According to GGA-PBEsol, B1 neptunium monoselenide has an atomic volume of 22.8 A^3/atom. At the LDA level, PdAl2 (Fm-3m) (at 8 GPa) shows an atomic volume of 15.8 A^3/atom. According to GGA-PBEsol, BaLa4Y4 (I4/mmm) (remark: doubtful) has an atomic volume of 34.1 A^3/atom. According to MACE-MPA-0 (machine-learned potential), WRuCu (I4mm, #107) has an atomic volume of 13.7 A^3/atom. According to r²SCAN, Nb5Se4 (I4/m, #87) (+0.75% strain applied along the [100] axis) has an atomic volume of 19.0 A^3/atom. At the rev-vdW-DF2 level, Mo2VReS8 (Imm2, #44) shows an atomic volume of 17.5 A^3/atom. According to GGA-PBEsol, Ba2Ga3Al4Ge (P-4m2, #115) ((001) biaxial strain, ε = +3%) has an atomic volume of 22.9 A^3/atom. At the r²SCAN level, Pt7Cu (Fm-3m, #225) (+1% strain applied along the [111] axis) shows an atomic volume of 15.0 A^3/atom. Experiment gives unstrained Pt7Cu (Fm-3m) a volume of 14.77 Å³/atom (diffraction). At the rev-vdW-DF2 level, C4H5BrAtN3 (P-1, #2) shows an atomic volume of 14.5 A^3/atom. At the r²SCAN level, CuInNiSn2 (P3m1, #156) shows an atomic volume of 19.4 A^3/atom. According to GGA-PBEsol, HfTaZr (I4mm, #107) has an atomic volume of 20.2 A^3/atom. According to HSE, A15 Cr3Rh (Pm-3n, #223) ((001) biaxial strain, ε = +1%) has an atomic volume of 12.1 A^3/atom. At the GGA-PBEsol level, HfZr2TiO8 (C222) (-1.5% biaxial strain in the (010) plane) shows an atomic volume of 13.3 A^3/atom. At the GGA-PBEsol level, YWN3 (R3c) shows an atomic volume of 12.0 A^3/atom. According to Hartree-Fock, FrRbMnF5 (Pmmm) has an atomic volume of 23.1 A^3/atom. According to PET-OMAD-S (machine-learned potential), SrCd3Au4 (P3m1, #156) has an atomic volume of 22.2 A^3/atom. According to r²SCAN, RhSn2 (I4/mcm, #140) ((110) biaxial strain, ε = +2%) has an atomic volume of 20.3 A^3/atom. Experimentally, unstrained RhSn2 (I4/mcm) has a volume of 19.25 Å³/atom (diffraction). At the PET-OMat-S (machine-learned potential) level, InGaAs2 (Fd-3m) shows an atomic volume of 21.6 A^3/atom. According to PET-MAD-S 1.6 (machine-learned potential), Mg3Zn3S4Se2 (P3m1, #156) (+1% strain applied along the [1-100] axis) has an atomic volume of 22.3 A^3/atom. At the r2SCAN+D3(BJ) level, C4H4S2 (P21, #4) shows an atomic volume of 13.9 A^3/atom. According to r²SCAN, CaTiP2O8 (C2/m, #12) has an atomic volume of 12.2 A^3/atom. According to GGA-PBEsol, CsIO3 (R3m) (-0.8% biaxial strain in the (0001) plane) has an atomic volume of 19.4 A^3/atom. Experiment gives unstrained CsIO3 (R3m) a volume of 20.37 Å³/atom (296 K, diffraction). At the MACE-MPA-0 (machine-learned potential) level, Sn3SeTe2 (P-3m1) shows an atomic volume of 30.9 A^3/atom. At the SevenNet-0+D3(BJ) (machine-learned potential) level, Cs2Ca2H2Cl3F (Fmmm, #69) shows an atomic volume of 24.9 A^3/atom. According to GGA-PBEsol, CePt2Zn3 (P6/mmm, #191) ((0001) biaxial strain, ε = -2%) has an atomic volume of 16.8 A^3/atom. According to MACE-MPA-0 (machine-learned potential), MgCd5Se6 (R3, #146) has an atomic volume of 29.7 A^3/atom. At the MACE-MPA-0 (machine-learned potential) level, Fe3CoPdMn (P3m1, #156) (P = 5 GPa) shows an atomic volume of 12.2 A^3/atom. According to GFN1-xTB (tight binding), Ga4SbP3 (P63mc, #186) has an atomic volume of 23.9 A^3/atom. At the r²SCAN level, B5NAs4 (R3m, #160) shows an atomic volume of 12.2 A^3/atom. At the r2SCAN+D3(BJ) level, C4H12Br4FeP (F-43m, #216) (P = 2 GPa) shows an atomic volume of 13.1 A^3/atom. At the r²SCAN level, Ca5PdAg4 (P4/mmm, #123) (+1% strain applied along the [100] axis) shows an atomic volume of 24.4 A^3/atom. According to GGA-PBEsol, NaIn3Sb2Te2 (P-4m2, #115) has an atomic volume of 36.4 A^3/atom.